Simulation summary

crystal	space group	case	method	remark	result	expt.
Mg3WRh4	I4/mmm	(100) surface, 6.5 Å film	r2SCAN+D3(BJ)-ATM	-	electronic density of states near the Fermi level (within about 0.2 eV) 0.536 states/eV per atom	-
Y$_3$Cu$_9$Al$_2$	C2/m	neutral Y vacancy ($\mathrm{V_{Y}}$) (18-fold site), 28-atom cell, from the pure elements	PET-MAD-S 1.6 (machine-learned potential)	-	formation energy 3.60 eV	-
InAlTe$_3$	P2$_1$/c	(100) surface plane, 12.4 Å film	PBEsol+D3(BJ)	-	valence band maximum below the vacuum level 5.28 eV	-
TiO$_2$	-	thin (001)-oriented layer, about 7 Å thick, with V for the outermost Ti	DFT-PBEsol	-	valence band maximum below the vacuum level 5.07 eV	-
MgLaCuP$_2$	P3m1	(11-20) surface plane, 8.2 Å film	DFT-HSE06	-	computed E$_g$ 1.41 eV	-
In$_3$Se$_2$	Fdd2	neutral Se self-interstitial ($\mathrm{Se_{i}}$), 30-atom cell	DFT-HSE06	-	electronic density of states near the Fermi level (within about 0.4 eV) 0.210 states/eV per atom	-
wurtzite MgTe	-	Mg-site Mo ($\mathrm{Mo_{Mg}}$), 1 in 24	PBEsol+DMFT	-	largest long-lived d-shell local moment in the paramagnetic state 3.702 μ_B; largest instantaneous d-electron local moment 3.818 μ_B	-
MgZnGa2Al2O8	Imm2	-	DFT-HSE06	-	computed E$_g$ 5.37 eV	-
fluorite-type PtSn2	Fm-3m	Cr substituting for Pt, 1 in 8	DFT-HSE06	-	energy of substitution 1.94 eV	-
ordered Cd$_{0.2}$Hg$_{0.6}$Zn$_{0.2}$Se	Imm2	Se-site Bi ($\mathrm{Bi_{Se}}$) (site 4 of 5), 1 in 15	DFT-r2SCAN	-	computed gap between the highest occupied and lowest unoccupied levels 0.000 eV	-
In$_6$Al$_2$N$_5$P$_3$	P1	-	DFT-r2SCAN	-	a-axis length 3.705 Å; b-axis length 7.074 Å; unit-cell edge length c 11.29 Å	-
MgCd$_2$STe$_2$	Immm	-	DFT (LDA)	-	electronic density of states near the Fermi level (within about 0.4 eV) 0.260 states/eV per atom	-
U$_2$Co$_2$In	P4/mbm	-	DFT-HSE06	-	computed E$_g$ 0.00 eV	-
Pd$_2$AgGa	P4/mmm	-	DFT-PBEsol	-	lowest optical phonon frequency at Γ (imaginary shown as negative) 102.5 cm⁻¹	-
InGa3P4	Amm2	Zn substituting for In, 1 in 4	PET-OMat-S (machine-learned potential)	-	energy of substitution 0.00 eV	-
HfTaV2Ge2	P4mm	Ti substituting for Hf, 1 in 4	DFT-PBEsol	-	electronic density of states near the Fermi level (within about 0.4 eV) 0.496 states/eV per atom	-
Ag4Cu	Cmcm	-	DFT-PBEsol	-	electronic density of states near the Fermi level (within about 0.2 eV) 0.263 states/eV per atom	-
wurtzite CuH	-	-	DFT-PBEsol	-	a-axis length 2.828 Å; unit-cell edge length c 4.500 Å; density 6.878 g/cm³; mean distance to the closest neighbouring atom 1.717 Å; shortest interatomic distance 1.717 Å	a = 2.893, c = 4.614 Å (wurtzite), density = 6.38 g/cm³ (298 K)
Ni$_2$Mo$_3$O$_8$	P6$_3$mc	-	DFT-r2SCAN	-	maximum spin magnetic moment on a single atom 1.666 μ_B	ordered moment = 1.47 μB (hexagonal, polar honeycomb M2Mo3O8 type, single crystal, for Ni, 2 K, single-crystal neutron diffraction)
ScNbPt$_2$Sn$_2$	Pmn2$_1$	neutral Sc self-interstitial ($\mathrm{Sc_{i}}$), 24-atom cell	SOGGA11-X	doubtful: the moment doesn't fit the electron count, so bands are partly filled on this k-mesh	computed gap between the highest occupied and lowest unoccupied levels 0.000 eV; total magnetic moment per cell 0.500 μ_B; maximum spin magnetic moment on a single atom 0.277 μ_B	-
Ti$_4$Ta$_2$C$_5$	C2/m	(110) surface plane, 8.8 Å film	v2-sregTM	-	electronic density of states near the Fermi level (within about 0.2 eV) 0.534 states/eV per atom	-
Pd$_3$Cu$_2$In	Cmmm	(010) surface plane, 12.3 Å film	SevenNet-l3i5 (machine-learned potential)	-	surface formation energy 0.94 J/m2	-
ordered Si$_{0.5}$Ge$_{0.1}$Sn$_{0.4}$	Imm2	neutral Sn vacancy ($\mathrm{V_{Sn}}$) (site 3 of 4), 30-atom cell	DFT-r2SCAN	-	computed gap between the highest occupied and lowest unoccupied levels 0.000 eV	-
Pd6InBi2	P-62m	(10-10) surface, 19.5 Å film	DFT-PBEsol	-	work function φ 4.44 eV	-
Ti$_6$C$_5$O	C2/m	neutral Ti vacancy ($\mathrm{V_{Ti}}$) (site 1 of 2), 36-atom cell	HISS	-	electronic density of states near the Fermi level (within about 0.4 eV) 0.110 states/eV per atom	-
ZrTiAg	-	thin (100)-oriented layer, about 9 Å thick, with Cu for the outermost Ag	DFT-PBEsol	-	magnetization M 0.16 μ_B/atom	-
Sc2CuS	Cmcm	(001) surface, 11.2 Å film	PET-OMAD-S (machine-learned potential)	-	surface formation energy 1.37 J/m2	-
FePd$_4$Pt$_4$	C2/m	-	DFT-PBEsol	-	a-axis length 8.665 Å; b-axis length 3.880 Å; unit-cell edge length c 8.174 Å; density 16.06 g/cm³; mean distance to the closest neighbouring atom 2.687 Å; conventional-cell β 108.3 degrees	-
MgBe$_2$Zn$_2$S$_5$	R3m	(11-20) surface plane, 7.3 Å film	DFT-HSE06	-	computed direct band gap 4.157 eV	-
ordered Ba$_{0.75}$Ca$_{0.25}$	P4/mmm	(110) surface plane, 16.9 Å film	DFT-HSE06	-	work function φ 2.44 eV	-
NbRh$_2$Zn	I4/mmm	-	DFT-PBEsol	-	electronic density of states near the Fermi level (within about 0.4 eV) 0.389 states/eV per atom	-
VWTaC$_3$	P3m1	(11-20) surface plane, 6.1 Å film	DFT-PBEsol	-	surface formation energy 3.13 J/m2	-